{"formula": "Pt2S3", "sg": "R-3m, No. 166", "xc": "r²SCAN+rVV10", "bulk modulus [GPa]": 59}
{"formula": "C8H4CuN4NiS4", "sg": "P42/mmc, No. 131", "measured": "volume = 17.05 Å³/atom (298 K, diffraction)", "xc": "r²SCAN+rVV10", "volume [Å³ per atom]": 17.0}
{"formula": "U2ClF6", "sg": "C2/m", "xc": "r²SCAN+U", "field gradient Vzz (Cl) [×10²¹ V/m²]": 9.42, "field gradient's asymmetry (Cl)": 0.44, "quadrupole coupling size (Cl) [MHz]": 18.6, "highest NQR line (Cl) [MHz]": 9.60}
{"formula": "NbPd2Pt3", "sg": "P21/m", "xc": "r²SCAN", "bulk modulus [GPa]": 242}
{"formula": "Mn3CrO6", "sg": "R-3", "xc": "HSE", "computed band gap [eV]": 2.10}
{"formula": "Sr3V2S8", "sg": "R-3m, No. 166", "xc": "r²SCAN + spin-orbit coupling", "r2SCAN gap with the coupling [eV]": 1.22}
{"formula": "TiCrC", "sg": "P-62m, No. 189", "xc": "r²SCAN", "states at the Fermi level per eV per atom of its element (Ti 3d)": 0.25, "states at the Fermi level per eV per atom of its element (Cr 3d)": 0.33, "states at the Fermi level per eV per atom of its element (C 2p)": 0.049}
{"formula": "La5Si3P", "sg": "P63/mcm", "xc": "r²SCAN", "formation energy [eV per atom]": -0.90}
{"formula": "ThNAt", "sg": "P4/nmm, No. 129", "xc": "r²SCAN+rVV10", "energy above hull [meV/atom]": 0.0, "density [g/cm³]": 9.21, "formation energy with spin-orbit coupling [eV/atom]": -1.867}
{"formula": "ScNb2Pd9", "sg": "P4/mmm, No. 123", "xc": "r²SCAN", "mean Bader basin volume (Sc) [Å³]": 9.9, "mean Bader basin volume (Nb) [Å³]": 13.0, "mean Bader basin volume (Pd) [Å³]": 16.6}
{"formula": "VRhIr2", "sg": "Amm2", "xc": "r²SCAN", "mean Bader basin volume (V) [Å³]": 8.6, "mean Bader basin volume (Rh) [Å³]": 14.1, "mean Bader basin volume (Ir) [Å³]": 15.9}
{"formula": "Ra2NbVO6", "sg": "I4/mmm, No. 139", "xc": "r²SCAN+U", "electron mass (in the ab plane) [m_e]": 0.46}
{"formula": "SrBi2O4", "sg": "C2/m", "xc": "r²SCAN+rVV10", "bulk over shear modulus": 1.49, "longitudinal sound speed [km/s]": 2.79, "transverse sound speed [km/s]": 1.66, "mean sound speed [km/s]": 1.84, "Debye temperature [K]": 210, "minimum lattice thermal conductivity [W/(m K)]": 0.50}
{"formula": "Y2Pt12Si7", "sg": "P-3, No. 147", "xc": "r²SCAN", "interband ε2 (0.5 eV)": 74, "interband ε2 (0.75 eV)": 54, "interband ε2 (1 eV)": 40, "interband ε2 (1.25 eV)": 34, "interband ε2 (1.5 eV)": 24, "interband ε2 (2 eV)": 17}
{"formula": "PtSnSe", "sg": "P213, No. 198", "xc": "r²SCAN", "computed least direct gap with spin-orbit coupling [eV]": 0.92}
{"formula": "SrLaAsO", "sg": "Pmc21, No. 26", "xc": "r²SCAN+rVV10", "electron density of states mass [m_e]": 0.35, "effective density of conduction states at 300 K [per cm³]": 5.2e+18, "distance to the next conduction band [eV]": 1.01, "hole mass [m_e]": 0.37, "hole density of states mass [m_e]": 1.3, "effective density of valence states at 300 K [per cm³]": 3.6e+19}
{"formula": "La2CoInBi", "sg": "P4/mmm, No. 123", "xc": "r²SCAN+rVV10", "bulk modulus [GPa]": 64}
{"formula": "Li2PuCl8", "sg": "C2/m", "xc": "r²SCAN+rVV10", "volume [Å³ per atom]": 28.1}
{"formula": "Sc2PdAl", "sg": "P4/mmm, No. 123", "xc": "r²SCAN", "mean Bader charge (Sc) [e]": 1.48, "mean Bader charge (Pd) [e]": -1.83, "mean Bader charge (Al) [e]": -1.13}
{"formula": "LaAgSnTe3", "sg": "Cmcm, No. 63", "xc": "r²SCAN+rVV10", "band centre from the valence band top (filled shells, Sn 5s) [eV]": -6.14, "electrons per atom (filled shells, Sn 5p)": 1.7, "electrons per atom (filled shells, Te 5s)": 1.8, "band centre from the valence band top (filled shells, Te 5s) [eV]": -10.80, "electrons per atom (filled shells, Te 5p)": 4.5, "band centre from the valence band top (filled shells, Te 5p) [eV]": -2.18}
{"formula": "Ba6N3Br2Cl", "sg": "P-3m1, No. 164", "xc": "r²SCAN+rVV10", "formation energy [eV per atom]": -1.55}
{"formula": "RbCeON", "sg": "R3m, No. 160", "xc": "r²SCAN", "r2SCAN gap without the coupling [eV]": 1.78}
{"formula": "K3NpBr6", "sg": "P21/c, No. 14", "xc": "r²SCAN+rVV10", "site moments (Np) [μB]": 3.76}
{"formula": "cotunnite-type ThS2", "xc": "r²SCAN", "electrons per atom (filled shells, Th 6d)": 2.2, "electrons per atom (filled shells, Th 5f)": 0.6, "band centre from the valence band top (filled shells, Th 5f) [eV]": -1.94, "electrons per atom (filled shells, S 3p)": 4.5, "band centre from the valence band top (filled shells, S 3p) [eV]": -2.42}